| formula | space group | experimental value | theory | formation energy [eV per atom] |
|---|---|---|---|---|
| BeBr2 | Ibam | formation enthalpy = -84.5 kcal/mol (298 K) | vdW-DF-cx | -1.02 |
| manganosite (MnO) | - | formation enthalpy = -92 kcal/mol (manganosite, 298 K) | PBE | -1.25 |
| MnGeO3 | Pbca | - | MS2 | -1.70 |
| smithsonite (ZnCO3) | - | formation enthalpy = -812.78 kJ/mol (smithsonite, 298 K) | revTPSS | -1.37 |
| AlB2-type YSi2 | - | - | revTPSS | -0.66 |
| tetragonal AgTlTe2 | I-4m2 | formation enthalpy = -62.1 kJ/mol (298 K, EMF) | OFR2 | -0.03 |
| 2H-MoSe2 | - | formation enthalpy = -234.4 kJ/mol (298 K, fluorine combustion calorimetry) | HSEsol | -0.80 |
| IrSi3 | P63mc | - | vdW-DF3-opt2 | 0.12 |